## tetragonal Mg4GeSe5 [I4/m], +1.5% biaxial strain in the (001) plane
PBEsol results
remark: without LO-TO splitting
highest Γ-point phonon frequency: 213 cm-1

## tetragonal LaTeBr [P4/nmm], on the lattice of LaTeCl
PET-OMAD-S (machine-learned potential) results
remark: without LO-TO splitting
highest Γ-point phonon frequency: 176 cm-1

## orthorhombic niobium disilicide [Cmcm], +2.4% biaxial strain in the (001) plane, other dimensions held
MACE-MPA-0 (machine-learned potential) results
remark: without LO-TO splitting
highest Γ-point phonon frequency: 316 cm-1

## rhombohedral ordered Ga0.4Sc0.4Al0.2N [R3m], at 3 GPa
r2SCAN results
remark: without LO-TO splitting
highest Γ-point phonon frequency: 746 cm-1

## VMnAl2 [F-43m]
PBEsol results
remark: without LO-TO splitting
highest Γ-point phonon frequency: 424 cm-1

## hexagonal ordered MoGe0.25Sn0.75 [P-6m2]
MACE-MPA-0 (machine-learned potential) results
remark: doubtful: it relaxed to a cell whose proportions differ from the given one's by over 8%; without LO-TO splitting
highest Γ-point phonon frequency: 178 cm-1

## monoclinic Bi2Si2O7 [C2/m], at 3 GPa
r2SCAN+D3(BJ)-ATM results
remark: without LO-TO splitting
highest Γ-point phonon frequency: 1045 cm-1

## tetragonal SbSeO [I4/mmm], on the lattice of BiSeO
r2SCAN results
remark: without LO-TO splitting
highest Γ-point phonon frequency: 357 cm-1

## HgIn2PbBr4 [C2/m]
HSE06 results
remark: without LO-TO splitting
highest Γ-point phonon frequency: 123 cm-1

## NiSn2 [R-3m], on the lattice of AuSn2
r2SCAN results
remark: without LO-TO splitting
highest Γ-point phonon frequency: 90 cm-1

## RbLuO2 [P63/mmc]
r2SCAN results
remark: without LO-TO splitting
highest Γ-point phonon frequency: 500 cm-1

## monoclinic LaGa2AlSb4 [C2/m], on the lattice of InGa2AlSb4
MACE-MPA-0 (machine-learned potential) results
remark: without LO-TO splitting
highest Γ-point phonon frequency: 230 cm-1

## tetragonal LiZn2ScSe4 [I-42m], at 1.5 GPa
PBEsol0 results
remark: without LO-TO splitting
highest Γ-point phonon frequency: 388 cm-1

## tetragonal Ti2PtNiCu2Al2 [P-4m2]
SevenNet-0 (machine-learned potential) results
remark: without LO-TO splitting
highest Γ-point phonon frequency: 274 cm-1

## tetragonal YOs2GeAs [I4mm]
r2SCAN results
remark: without LO-TO splitting
highest Γ-point phonon frequency: 288 cm-1

## monoclinic MgCd2ZnSO3 [Pm], +1.6% uniaxial strain along [010]
r2SCAN results
remark: without LO-TO splitting
highest Γ-point phonon frequency: 531 cm-1

## orthorhombic ordered Mg0.2Cd0.2Zn0.6Se [Imm2]
PBEsol results
remark: without LO-TO splitting
highest Γ-point phonon frequency: 325 cm-1

## tetragonal sodium metaaluminate [I-42d], on the lattice of NaGaO2
PET-OMat-S (machine-learned potential) results
remark: without LO-TO splitting
highest Γ-point phonon frequency: 753 cm-1

## infinite-layer SrCuO2 [P4/mmm], -1.6% biaxial strain in the (001) plane
r2SCAN results
remark: without LO-TO splitting
highest Γ-point phonon frequency: 575 cm-1
measured: unstrained SrCuO2 (Cmcm): highest zone-centre phonon = 580 cm⁻¹ (single crystal, polarized far-infrared reflectivity fit)

## tetragonal NbSbO5 [P4/n]
PBEsol results
remark: without LO-TO splitting
highest Γ-point phonon frequency: 877 cm-1

## chalcostibite copper antimony disulphide, +3% uniaxial strain along [100]
PBEsol results
remark: without LO-TO splitting
highest Γ-point phonon frequency: 337 cm-1
measured: CuSbS2 (orthorhombic chalcostibite, Pnma): highest zone-centre phonon = 332 cm⁻¹ (film, Raman spectroscopy)

## orthorhombic V6Mo3MnCr2 [Cmmm]
r2SCAN results
remark: without LO-TO splitting
highest Γ-point phonon frequency: 338 cm-1

## 4H-germanium, -1.6% uniaxial strain along [11-20]
SG4 results
remark: without LO-TO splitting
highest Γ-point phonon frequency: 290 cm-1
measured: unstrained Ge (diamond type, Fd-3m): highest zone-centre phonon = 301 cm⁻¹ (Raman scattering)

## orthorhombic MgMn2Hg2Te5 [Imm2], on the lattice of MgCd2Hg2Te5
r2SCAN results
remark: without LO-TO splitting
highest Γ-point phonon frequency: 257 cm-1